Computed values

Within LDA, neutral Zn on the Ga site in ordered Cd<sub>0.5</sub>Zn<sub>0.5</sub>Ga<sub>2</sub>O<sub>4</sub> (F-43m) (28-atom cell, from the pure elements) (remark: doubtful: it includes the strain energy of another functional's geometry) is found to have a defect formation energy of 2.88 eV.

TiPtSi<sub>2</sub>(100) (Pmn2<sub>1</sub>) (4.0 Å film) was studied in PBE, where its work function equals 4.62 eV.

Within PET-MAD-S 1.6 (machine-learned potential), the (010) surface of IrMoO5 (Amm2) (9.9 Å film) is found to have a surface energy of 0.86 J/m2.

Within PBE, ordered Zn<sub>0.25</sub>Cd<sub>0.75</sub>O (P-43m) (remark: doubtful) is found to have a shear modulus (Hill average) of 21.82 GPa, a Young's modulus (Hill average) of 61.04 GPa, a Poisson's ratio (Hill average) of 0.399, a longitudinal speed of sound in a polycrystal of 4.570 km/s, a transverse speed of sound in a polycrystal of 1.876 km/s and an elastic Debye temperature of 252.9 K.

Within HSE06@PBE, ordered Mg<sub>0.4</sub>Cd<sub>0.4</sub>Hg<sub>0.2</sub>Se (C2) is found to have a calculated band gap of 1.81 eV.

Neutral Au on the Ni site (next to 1 Au, 3 Cu, 6 Ni and 4 Sn) in Ni<sub>4</sub>AuCuSn<sub>2</sub> (R-3m) (32-atom cell, from the pure elements) was studied in PBEsol, where its defect formation energy equals 0.73 eV.

Within PBE, Mg5Zn2O7 (C2/m) is found to have a bulk modulus of 156 GPa.

As measured, bulk Co (P63/mmc) has a band gap of 0 eV (a metal, no gap). Within PBEsol, the (001) surface of Co (Fd-3m) (6.0 Å film) is found to have a calculated band gap of 0.00 eV.

Within PBE+D3(BJ), a Bi atom occupying a Nb lattice site in WNbSe<sub>2</sub>Te<sub>2</sub> (P3m1) (1 in 4) is found to have a density of states within about 0.4 eV of the Fermi level of 0.378 states/eV per atom.

In the lab, ZnSe (F-43m) shows an ionisation energy of 6.82 eV (vacuum-cleaved surface). wurtzite ZnSe(10-10) (P6<sub>3</sub>mc) (6.9 Å film) was studied in PBEsol, where its ionization energy equals 5.68 eV.

Within AM05, a neutral Al vacancy defect (4-fold site) in SrAl<sub>4</sub> (I4/mmm) (25-atom cell) is found to have a density of states within about 0.4 eV of the Fermi level of 0.327 states/eV per atom.

Neutral interstitial N in A15 Zr<sub>3</sub>Hg (32-atom cell, Hg-rich) was studied in PBE (remark: doubtful: it includes the strain energy of another functional's geometry), where its defect formation energy equals -1.67 eV.